formula & space group & case & theory & remark & result & experimental value \\
\hline
orthorhombic AlSnF$_7$ & #63 & - & r²SCAN & - & volume 12 Å³ per atom & - \\
Co2MnAl & P4/mmm & - & r²SCAN & - & volume 12 Å³ per atom & - \\
TeO2 & P21/c & - & diffusion Monte Carlo on cohesion (with LDA's fixed nodes, against r2SCAN+rVV10) & - & correction by diffusion Monte Carlo to the cohesive energy -0.34 eV per atom & - \\
orthorhombic SrLa$_2$CoO$_6$ & #63 & - & r2SCAN+U & - & volume 16 Å³ per atom & - \\
monoclinic CuGa$_2$Si$_2$N$_5$ & #5 & - & r²SCAN & - & formation energy -0.8 eV per atom & - \\
tetragonal RhVS$_4$ & #76 & - & HSE06+D3 & - & volume 17 Å³ per atom & - \\
tetragonal IrVO$_4$ & #109 & - & r²SCAN & - & formation energy -1.8 eV per atom & - \\
orthorhombic magnesium cyanamide & #62 & - & HSE & - & calculated least direct gap 5.72 eV & - \\
PtSi2As4 & R-3 & - & r2SCAN+rVV10 & - & density 6.27 g/cm³; energy above competing phases 26 meV/atom; cohesive energy 4.29 eV/atom & - \\
monoclinic InAlSn$_3$N$_4$ & #6 & - & r2SCAN+rVV10 & - & magnetic moment 0.0 μB per atom & - \\
Ca3Cu8O11 & P2/m & - & r2SCAN+U+rVV10 & - & formation energy -1.4 eV per atom & - \\
ZrVTe4 & Pnma & - & r2SCAN+rVV10 & - & formation energy -0.7 eV per atom & - \\
Ti2FeCoSi & Cm & - & r²SCAN & - & density 6.04 g/cm³; energy above competing phases 65 meV/atom; cohesive energy 5.20 eV/atom; states at Fermi level 0.54 per eV per atom & - \\
rhombohedral MoNi$_2$ZnP$_3$ & #160 & - & r2SCAN+rVV10 & - & density 6.57 g/cm³; energy above competing phases 136 meV/atom; cohesive energy 4.41 eV/atom; states at Fermi level 0.35 per eV per atom & - \\
triclinic KNiO$_2$ & #2 & - & r²SCAN & - & shear modulus 25 GPa; Young's modulus 66 GPa & - \\
trigonal Ti$_2$RuSi & #157 & - & r²SCAN & the magnetic order is undecided & magnetic moment 0.0 μB per atom & - \\
rhombohedral Ga$_2$WN$_4$ & #148 & NSP calculation & r²SCAN & - & calculated least direct gap 2.61 eV & - \\
tetragonal Zn$_3$Be$_3$Se$_4$S$_2$ & #122 & - & r²SCAN & - & shear modulus 44 GPa; Young's modulus 111 GPa & - \\
hexagonal W$_3$C$_2$ & #193 & - & r²SCAN & - & magnetic moment 0.0 μB per atom & - \\
monoclinic Ca$_3$NbO$_6$ & #4 & - & r²SCAN & - & shear modulus 50 GPa; Young's modulus 130 GPa & - \\
rhombohedral Sr$_2$Gd$_2$O$_5$ & #166 & - & r²SCAN & - & density 6.75 g/cm³; energy above competing phases 18 meV/atom; cohesive energy 6.24 eV/atom & - \\
monoclinic BaCo$_3$(P$_2$O$_7$)$_2$ & #14 & - & r2SCAN+U & - & bulk modulus 92 GPa & - \\
orthorhombic FePtSi$_2$ & #31 & - & r²SCAN & - & formation energy -0.4 eV per atom & - \\
Co4Ni8Zn3Ga & Pm-3m & - & r²SCAN & - & density 8.87 g/cm³; cohesive energy 4.04 eV/atom; states at Fermi level 0.571 per eV per atom & - \\
AlB3C3 & C2/m & - & r²SCAN & - & magnetic moment 0.0 μB per atom & - \\
cubic Ti$_7$Ga & #225 & - & r²SCAN & - & formation energy -0.1 eV per atom & - \\
rhombohedral Li$_2$Y$_2$Sn$_2$Mo$_9$O$_{24}$ & #160 & - & HSE & - & calculated least direct gap 1.97 eV & - \\
triclinic Ba$_2$SnMo$_2$N$_4$ & #2 & - & r²SCAN & - & formation energy -0.7 eV per atom & - \\
monoclinic K2Pt3TiI6Cl6 & C2/m & - & HSE & - & calculated least direct gap 1.36 eV; calculated band gap with spin-orbit coupling 1.27 eV & - \\
tetragonal KBa$_4$Bi$_3$O & #140 & - & r2SCAN+rVV10 & - & volume 37 Å³ per atom & volume = 37.22 Å³/atom (293 K, diffraction) \\
LiCaAs & P4/nmm & (001) surface & r²SCAN & - & ionization energy 2.7 eV & - \\
orthorhombic NaBa$_3$Ge$_5$ & #43 & - & HSE & - & calculated band gap 0.0 eV & - \\